Task: estimate the DFT-HSE06 result for AgAl2S3I (Cm).
Answer: volume 24.9 Å³ per atom

Task: estimate the DFT-r2SCAN result for K2MoOCl5 (I4mm) (-3% uniaxial strain along [100], other dimensions held).
Answer: mean distance to the nearest neighbour 2.469 Å, shortest distance from Cl to its first shell of neighbours 2.396 Å and longest distance from Cl to its first shell of neighbours 2.522 Å

Q: What does DFT-r2SCAN give for Fe6Pd5Ni (Immm)?
A: The net moment is 1.75 μB per atom.

Task: estimate the HISS result for VRh (P4/mmm) (+2% uniaxial strain parallel to [100]).
Answer: volume 13.2 Å³ per atom
When unstrained VRh (P4/mmm) is measured, the volume is 13.58 Å³/atom (diffraction).

Task: estimate the r2SCANh result for ICl3 (P-1).
Answer: theoretical band gap 2.70 eV

Q: What does DFT-r2SCAN give for VRu (Imma)?
A: The energy of formation is -0.28 eV per atom.

Task: estimate the PET-OMat-S (machine-learned potential) result for Gd2S3-type Y2O3 (-3% uniaxial strain parallel to [010]).
Answer: energy relative to the unstrained cell 10.94 meV/atom and uniaxial stress, positive in tension -9.077 GPa

Task: estimate the SCAN result for AlB3N3P (Amm2).
Answer: energy of formation -0.47 eV per atom